At the DFT-PBEsol level, CuCo3 [P-6m2] shows a magnetic moment of 1.21 μB per atom. According to DFT-PBE, titanium disilicide (TiSi2) [Fm-3m] has a magnetic moment of 0.15 μB per atom. According to PBE+U, ZnVFeO4 [Cmcm] has a magnetic moment of 0.71 μB per atom. According to rSCAN, Mn2PtPd5 [P4/mmm] (on the lattice of Mn2PtNi5) has a magnetic moment of 1.08 μB per atom. According to BLYP, Co5Pd [R32] has a magnetic moment of 1.43 μB per atom. As measured, Ni0.5Pt0.5 (alloy, Fm-3m) has a saturation moment per atom of 0.22 μB (average moment per atom). According to DFT (LDA), CuAu-type NiPt (spins ferromagnetic) has a magnetic moment of 0.24 μB per atom. According to DFT-PBEsol, Dy2IrNi [Fm-3m] (+1.5% uniaxial strain along [001], other dimensions held) has a magnetic moment of 2.41 μB per atom. At the DFT-PBEsol level, IrCo [R-3m] (+2.4% uniaxial strain along [0001], other dimensions held) shows a magnetic moment of 0.00 μB per atom. Experiment gives unstrained Co2MnSi (L2_1 Heusler, Fm-3m) a saturation moment per atom of 1.25 μB. At the DFT-PBEsol level, Heusler Co2MnSi [Fm-3m] (+4.5% shear strain between [110] and [001]) shows a magnetic moment of 1.25 μB per atom. At the r²SCAN+rVV10 level, VWO5 [I4mm] (on the lattice of SnWO5) shows a magnetic moment of 0.14 μB per atom. At the DFT-PBE level, iron(II) selenide (FeSe) [Fm-3m] (remark: not the ground state) shows a magnetic moment of 1.62 μB per atom. According to DFT-r2SCAN, Fe3Ni [Pm-3m] (on the lattice of Fe3Pt) has a magnetic moment of 2.40 μB per atom. According to BLYP, Ru2Ir2Co [R3m] (+4.5% uniaxial strain along [0001]) has a magnetic moment of 0.30 μB per atom. Experimentally, unstrained Fe (phase not stated) has a saturation moment per atom of 2.2 μB (300 K, bulk value). According to DFT-PBEsol, iron (Fe) [Fm-3m] (+4.5% biaxial strain in the (110) plane) has a magnetic moment of 1.11 μB per atom. At the DFT-PBEsol level, CoNiSn2 [Pmm2] shows a magnetic moment of 0.07 μB per atom. At the DFT-PBE level, V3PdCd8 [P4/mmm] (remark: not the ground state) shows a magnetic moment of 0.72 μB per atom. At the DFT (LDA) level, a sheet of VAsBr shows a magnetic moment of 0.33 μB per atom. At the DFT-r2SCAN level, Sr2MgIrO6 [Fm-3m] (-3.6% biaxial strain in the (001) plane) (remark: not the ground state) shows a magnetic moment of 0.29 μB per atom. Measurements on unstrained Fe0.5Ni0.5 (alloy, Fm-3m) find a saturation moment per atom of 1.56 μB (single crystal, 300 K, disordered, volume magnetization). At the TPSS level, L10 NiFe [P4/mmm] (+1.5% uniaxial strain along [100]) shows a magnetic moment of 1.61 μB per atom. At the DFT-PBEsol level, RuCo2Ni [P4/mmm] (remark: not the ground state) shows a magnetic moment of 0.68 μB per atom. At the PBE+U level, Na2Co2Nb4O13 [C2/m] shows a magnetic moment of 0.29 μB per atom. At the DFT (LDA) level, RuCoNi3Al5 [Amm2] (+3% uniaxial strain along [010]) shows a magnetic moment of 0.00 μB per atom. According to DFT-PBE, Fe3Co4Pd5 [Pmmm] (on the lattice of Fe3Co4Ni5) has a magnetic moment of 1.37 μB per atom. According to DFT-PBE, MgMn2S4 [Fd-3m] (-4.5% uniaxial strain along [110]) has a magnetic moment of 0.58 μB per atom. At the DFT-PBEsol level, Tl2LiFeF6 [P-3m1] shows a magnetic moment of 0.50 μB per atom. According to DFT-PBE, BaSrMn2O6 [P-6m2] (-2.4% uniaxial strain along [1-100]) (remark: not the ground state) has a magnetic moment of 0.60 μB per atom. At the r²SCAN+rVV10 level, Fe4Co3Pd [Im-3m] shows a magnetic moment of 2.28 μB per atom. Experimentally, CoFe (Pm-3m) has a saturation moment per atom of 2.5 μB (0 K). According to TPSS, CoFe [P21/m] has a magnetic moment of 2.21 μB per atom. According to DFT-r2SCAN, Ni2VSb [Fm-3m] (on the lattice of Ni2MnSb) has a magnetic moment of 0.54 μB per atom. According to DFT-r2SCAN, LiMnNbO4 [Imma] (remark: not the ground state) has a magnetic moment of 0.67 μB per atom. At the BLYP level, TiNiAl2 [I4/mmm] (+1.5% uniaxial strain along [001]) shows a magnetic moment of 0.29 μB per atom. Measurements on unstrained Pr3Tl (Pm-3m) find a saturation moment per atom of 0.563 μB (approximate value, per Pr atom). At the DFT-PBE level, Pr3Tl [Pm-3m] (on the lattice of La3Tl) shows a magnetic moment of 2.12 μB per atom.